Calculated properties

1. monoclinic SiSn [Cm, monoclinic], -1% (100) biaxial strain: PET-OMAD-S (machine-learned potential) volume per atom 26 Å^3/atom
2. Sn2AlTaO6 [P4/mmm]: DFT (PBE) (remark: doubtful: it includes the strain energy of another functional's geometry) ΔEf -2.1 eV/atom
3. MoReS2Se2, two-dimensional crystal, uniaxial ΔL/L0 = +4.5% along the in-plane direction orthogonal to a shortest lattice vector: PET-MAD-S 1.6 (machine-learned potential) strain energy 11.43 meV per atom, uniaxial stress (tension positive) 2.939 N/m
4. monoclinic SiGe [Cm, monoclinic]: PBE0@PBE computed Eg^dir 1.987 eV
5. KLaIrO4 [I4mm], +0.75% biaxial strain in the (110) plane: RPBE D(E) averaged from about 0.2 eV below to about 0.2 eV above EF 0.531 states/eV per atom
6. rhombohedral Sn3Si4Ge7 [R3m, rhombohedral], ordering with R3m symmetry, 14% of pairs unlike: DFT (PBEsol) ρ 4.781 g/cm^3, mean distance to the closest neighbouring atom 2.466 Å, lattice parameter a 4.088 Å, cell parameter along the c axis 70.31 Å
7. tetragonal tin silicide SnSi3 [P-4m2, tetragonal]: DFT (PBEsol) volume per atom 23 Å^3/atom
8. rhombohedral Li-Sc-Ta-Co compound Li2ScTaCo4 [R-3m, rhombohedral], constrained to the Li2ScTaRh4 lattice: DFT (PBEsol) D(E) averaged from about 0.2 eV below to about 0.2 eV above EF 0.908 states/eV per atom
9. trigonal cadmium mercury telluride CdHg2Te3 [P3m1, trigonal]: DFT (PBEsol) volume per atom 34 Å^3/atom
10. 2H-carborundum [P63mc, hexagonal], initially wurtzite: PBE+D3 C33 550.1 GPa, C44 158.1 GPa, νH 0.159, HV (empirical estimate) 29.14 GPa, isotropic aggregate VP 12.17 km/s, shear sound speed (polycrystalline) 7.751 km/s; vs experiment: SiC (phase not stated): Vickers hardness 2600 kgf/mm², or 25.5 GPa, longitudinal speed of sound 12 km/s (ceramic, sintered), transverse speed of sound 7700 m/s (ceramic, hot-pressed); SiC (α, P63mc): Poisson's ratio 0.19 (ceramic)
11. orthorhombic AlB3N3As [Imm2, orthorhombic]: GFN1-xTB (tight binding) (remark: doubtful: it relaxed to a cell whose proportions differ from the given one's by over 8%) mh* (harmonic average over directions) 0.704 m0
12. cubic Ti-Nb-Li compound TiNb3Li4 [Im-3m, cubic], (111) plane strained biaxially by -3%, remaining dimensions unchanged: MACE-MPA-0 (machine-learned potential) strain energy 13.84 meV per atom, half-trace of the in-plane stress tensor (compression negative) -5.229 GPa
13. orthorhombic tungsten molybdenum silicide W2MoSi6 [C222, orthorhombic]: AM05 ΔEf -0.5 eV/atom
14. L10 AuCu: EAM (force field) bulk modulus K 123 GPa; vs experiment: AuCu (alloy, Fm-3m): bulk modulus 163 GPa ((C11+2C12)/3 from measured elastic constants)
15. PbO (plumbous oxide), two-dimensional crystal, constrained to the SnO lattice: HSE06 hybrid DFT computed band-gap energy 4.1 eV
16. ZnTiIr2 [Fm-3m], -2.4% biaxial strain in the (111) plane, other dimensions held: DFT (PBE) mean distance to the closest neighbouring atom 2.596 Å, distance from titanium to the closest atom in its first coordination shell 2.596 Å, distance from Ti to its farthest first-shell neighbor 2.654 Å
17. KH2PO3S [Cm]: DFT (PBE) mh* (harmonic average over directions) 7.195 m0
18. orthorhombic gadolinium lanthanum ruthenium silicide GdLaRu4Si4 [Cmmm, orthorhombic]: revPBE D(E) averaged from about 0.2 eV below to about 0.2 eV above EF 0.491 states/eV per atom, spin polarization ratio near the Fermi energy -1.55 %, maximum site-projected spin moment 7.122 μB
19. rhombohedral lead tin selenide PbSnSe2 [R-3m, rhombohedral]: DFT (PBE) volume per atom 29 Å^3/atom
20. hexagonal gadolinium sesquioxide: DFT (PBEsol) ΔEf -3.6 eV/atom; vs experiment: Gd2O3 (Ia-3): formation enthalpy -1817.1 kJ/mol (298 K)
21. rhombohedral GaAlAsSb [R3m, rhombohedral]: DFT (PBEsol) mh* (harmonic average over directions) 0.113 m0
22. orthorhombic magnesium zinc oxide Mg2Zn3O5 [Imm2, orthorhombic], -4.5% [100] uniaxial strain: rigid-ion Morse (force field) strain energy 8.263 meV per atom, uniaxial stress σ (positive in tension) -5.229 GPa
23. tetragonal strontium platinum arsenide SrPt2As2 [P4/nmm, tetragonal], -1.5% (001) biaxial strain: DFT (PBEsol) ε⊥ (normal to the (001) plane) 1.865 %
24. beta1-PdZn, +1.6% [001] uniaxial strain: PET-MAD-S 1.6 (machine-learned potential) (remark: without LO-TO splitting) maximum zone-center phonon frequency (no LO-TO splitting) 199 cm⁻¹